First-principles data

According to MACE-MPA-0 (machine-learned potential), orthorhombic AlPb2TaO6 (Pmm2, No. 25) has an atomic volume of 12.8 A^3/atom.

At the DFT (PBE) level, orthorhombic Mo2VN3 (Pmn2_1, No. 31) shows an atomic volume of 9.7 A^3/atom.

According to DFT (PBE), tetragonal BaPt2Te3 (P4_12_12, No. 92) has an atomic volume of 33.6 A^3/atom.

At the MACE-MPA-0 (machine-learned potential) level, PtCoO2 (R-3m) shows an atomic volume of 10.9 A^3/atom.

At the PET-OMat-S+D3(BJ) (machine-learned potential) level, rhombohedral In8TeSSe6 (R3m, No. 160) (-1% equibiaxial strain in (0001)) shows an atomic volume of 29.4 A^3/atom.

According to SevenNet-0 (machine-learned potential), tetragonal GeSi5 (I-4m2, No. 119) (-2.25% equibiaxial strain in (001)) has an atomic volume of 20.4 A^3/atom.

According to PET-OMat-S (machine-learned potential), orthorhombic perovskite rubidium niobate has an atomic volume of 14.7 A^3/atom. As measured, it has a volume of 13.63 Å³/atom (300 K, diffraction).

According to SCAN, C15 ZrV2 (Fd-3m, No. 227) (+1% equibiaxial strain in (110)) has an atomic volume of 16.3 A^3/atom. Experimentally, unstrained ZrV2 (Fd-3m) has a volume of 17.01 Å³/atom (diffraction).

At the DFT (PBE) level, rhombohedral LiNbS3 (R-3c, No. 167) shows an atomic volume of 19.9 A^3/atom.

According to TPSS, orthorhombic Sr2SbNbO6 (Pmm2, No. 25) has an atomic volume of 16.4 A^3/atom.

At the DFT (PBE) level, MgCdSn2O6 (R3) (+2% biaxial strain in the (0001) plane) shows an atomic volume of 12.9 A^3/atom.

At the PET-OMAD-S+D3(BJ) (machine-learned potential) level, orthorhombic ordered Cd0.5Zn0.5F2 (Cmmm, No. 65) (uniaxial strain ∥ [100]: -2%) shows an atomic volume of 13.1 A^3/atom.

According to PBE+D3, hexagonal B2NP (P-6m2, No. 187) (external pressure of 1.5 GPa) has an atomic volume of 12.0 A^3/atom.

At the DFT (PBEsol) level, TiV2NbO8 (Cmm2) (-1% uniaxial strain along [001]) shows an atomic volume of 10.3 A^3/atom.

At the MACE-MPA-0 (machine-learned potential) level, cubic CsMoIn2F6 (Fm-3m, No. 225) shows an atomic volume of 23.3 A^3/atom.

At the CHGNet 0.3.0 (machine-learned potential) level, In2PSb (R3m) (-1.5% uniaxial strain along [0001]) shows an atomic volume of 30.7 A^3/atom.

According to DFT (PBE), elemental silicon (Si) has an atomic volume of 20.4 A^3/atom. In experiments on Si (Fd-3m), the volume is 20.02 Å³/atom (diffraction).

At the GFN1-xTB (tight binding) level, trigonal ordered Si0.5Ge0.5 (P3m1, No. 156) (+1% equibiaxial strain in (10-10)) shows an atomic volume of 23.3 A^3/atom.

At the DFT (PBE) level, orthorhombic Sr2InFeSi2 (Pnma, No. 62) shows an atomic volume of 24.3 A^3/atom.

According to DFT (PBE), DyCo6Ge6 (P6/mmm) has an atomic volume of 13.6 A^3/atom.

At the PBE+D3 level, rhombohedral cadmium dichloride (CdCl2) (R-3m, No. 166) (+3% equibiaxial strain in (0001)) shows an atomic volume of 26.1 A^3/atom. As measured, unstrained CdCl2 (R-3m) has a volume of 24.94 Å³/atom (diffraction).

According to AM05, trigonal Al2NP (P3m1, No. 156) (+2% equibiaxial strain in (0001)) has an atomic volume of 15.4 A^3/atom.

At the PBE+rVV10L level, tetragonal ScGa2AlN4 (P-42m, No. 111) shows an atomic volume of 12.1 A^3/atom.

According to DFT (PBE), hexagonal zinc monosulfide (ZnS) (P6_3/mmc, No. 194) has an atomic volume of 16.9 A^3/atom. In the lab, ZnS (16-layer polytype, P63mc) shows a volume of 19.78 Å³/atom (diffraction).